rhombohedral IrRh2CoAl4 (space group R-3m); r²SCAN; volume 12.8 Å³/atom
SbGaCl6 (space group R-3); LDA; hole mass (harmonic mean over directions) 1.553 m_e
orthorhombic MoCuO4 (space group Cmmm); HSE06; energy of formation -1.38 eV/atom; vs expt.: MoCuO4 (P-1): formation enthalpy -225 kcal/mol (298 K)
Nb2TaN3 (space group I4/mmm); PBEsol; volume 10.5 Å³/atom
orthorhombic Cd2LaNi (space group Cmcm); r²SCAN; energy of formation -0.37 eV/atom
Zr3GeO8 (space group I-42m), +1.2% shear strain between [001] and [110]; r²SCAN; calculated smallest direct gap 4.746 eV
tetragonal AuSO4 (space group I-4); MACE-MPA-0 (machine-learned potential); volume 14.8 Å³/atom; vs expt.: AuSO4 (Pbca): volume 14.71 Å³/atom (diffraction)
cubic TaRu3 (space group Pm-3m), constrained to the VRu3 lattice; PET-OMat-S (machine-learned potential); longitudinal speed of sound in a polycrystal 6.231 km/s; transverse speed of sound in a polycrystal 3.193 km/s; elastic Debye temperature 444.9 K